| Crystal | Symmetry | Case | experiment | Method | Result |
|---|---|---|---|---|---|
| Ta5W2CN6 | P3m1 | Ti substituting for W (site 2 of 2), 25% Ti | - | HSE06 | DOS within ~0.4 eV of EF 0.239 states/eV per atom |
| AuInLu | #157 | - | - | HISS | DOS within ~0.4 eV of EF 0.238 states/eV per atom |
| Co₂FeSi | #221 | - | Co2FeSi (L2_1 full Heusler, Fm-3m): ordered moment = 2.6 μB (for Fe, 300 K, XMCD at L2) | LDA | DOS within ~0.4 eV of EF 0.994 states/eV per atom; electron spin polarization in an energy window around EF -58.14 %; highest spin magnetic moment among all atomic sites 2.697 μ_B |
| InPt₁₂Sn₃ | #123 | palladium on the platinum site (PdPt) (site 1 of 5), 1 in every 24 substituted | - | r2SCAN | DOS within ~0.4 eV of EF 0.417 states/eV per atom |
| As₈Cd₃Ge₂Pb₂Zn | #5 | - | - | AM05 | DOS within ~0.4 eV of EF 0.222 states/eV per atom |
| Ca2Ir4Ga3Al | P-4m2 | Zn substituting for Ga (4-fold site), 1 in 12 | - | r2SCAN | DOS within ~0.4 eV of EF 0.374 states/eV per atom |
| Mn2Fe2Co2GaAl | P-4m2 | - | - | optPBE-vdW | DOS within ~0.4 eV of EF 0.854 states/eV per atom; electron spin polarization in an energy window around EF 76.35 %; highest spin magnetic moment among all atomic sites 2.389 μ_B |
| Sn₃Te₄ | #166 | arsenic on the tin site (AsSn) (site 2 of 2), 1 in every 12 substituted | - | HSE06 | DOS within ~0.4 eV of EF 0.420 states/eV per atom |
| C₆Hf₄NbTi | #156 | - | - | r2SCAN | DOS within ~0.4 eV of EF 0.188 states/eV per atom |
| Sc2CuSi3 | Fmmm | Lu substituting for Sc (next to 2 Cu and 10 Si), 1 in 12 | - | HSE06 | DOS within ~0.4 eV of EF 0.256 states/eV per atom |
| C₇Nb₂PSi₂Ta₄ | #8 | middle dopant–dopant configuration | - | HSE06 | DOS within ~0.4 eV of EF 0.251 states/eV per atom |
| Mg₂Sr₃ | #127 | potassium on the strontium site (KSr) (14-fold site), 1 in every 24 substituted | - | r2SCAN | DOS within ~0.4 eV of EF 0.987 states/eV per atom |